First-principles data

When Cu2MnSe4 (space group I-42d) is calculated with r²SCAN, the density is 5.19 g/cm³, the decomposition energy (negative if stable) is 98 meV per atom, the energy of cohesion is 3.33 eV/atom and the D(E_F) is 0.14 per eV per atom.
Experimentally, MnS (Fm-3m) has a cohesive energy of 185 kcal/mol, or 4.01 eV per atom (six-coordinate structure). Experimentally, MnS (rock salt, Fm-3m) has a density of 4.0546 g/cm³ (298 K, X-ray density). We ran r²SCAN on manganese sulfide (space group P6₃/mmc, #194) and found that its density is 4.15 g/cm³, its decomposition energy (negative if stable) is 232 meV per atom and its energy of cohesion is 3.98 eV/atom.
We ran r²SCAN on Tb₂Ni₃Sb₄ (space group P4̄m2, #115) and found that its heat of formation is -0.65 eV/atom.
In experiments on YTaO4 (C2/c), the formation enthalpy is -2067 kJ/mol (powder, 298 K, oxide melt solution calorimetry). When M-YTaO4 (space group C2/c) is calculated with r²SCAN, the heat of formation is -3.56 eV/atom.
When CoNiAl₂ (space group P4/mmm, #123) is calculated with r²SCAN, the volume per atom is 11.6 Å^3/atom.
We ran r²SCAN on Sc₂NbB₆ (space group P6/mmm, #191) and found that its heat of formation is -0.96 eV/atom.
When Ag₂Pb₂O₃ (space group P1̄, #2) is calculated with r²SCAN+rVV10, the density is 8.76 g/cm³, the decomposition energy (negative if stable) is 91 meV per atom and the energy of cohesion is 3.75 eV/atom.
We ran r²SCAN+U on K3Cr4F12 (space group R-3) and found that its density is 3.36 g/cm³ and its decomposition energy (negative if stable) is 26 meV per atom.
When CrVMoO₇ (space group P1̄, #2) is calculated with a test of r²SCAN+U's magnetic order (no splitting calculated), the average altermagnetic spin splitting (HSE06) is 0.000 eV.
We ran r²SCAN on Eu(OH)Br₂ (space group P2₁/m, #11) (remark: the magnetic order is undecided) and found that its total magnetic moment per atom is 1.20 μ_B/atom.
We ran r²SCAN on Li₂V₇O₉ (space group P1̄, #2) and found that its heat of formation is -2.39 eV/atom.
When Na₃Mg₂Cd₄P₅ (space group P3m1, #156) is calculated with HSE, the computed E_g (direct) is 0.35 eV.
When NiAs-type rhodium monotelluride is calculated with GGA-PBE, the total magnetic moment per atom is 0.00 μ_B/atom.
When Ca₂Co₂SiC (space group Immm, #71) is calculated with r²SCAN, the incompressibility is 99 GPa.
We ran HSEsol on K₃GaAs₂ (space group Ibam, #72) and found that its total magnetic moment per atom is 0.00 μ_B/atom.
We ran r²SCAN on CaLa2Cu2O6 (space group I4/mmm) and found that its density is 6.40 g/cm³, its decomposition energy (negative if stable) is 8 meV per atom and its energy of cohesion is 5.71 eV/atom.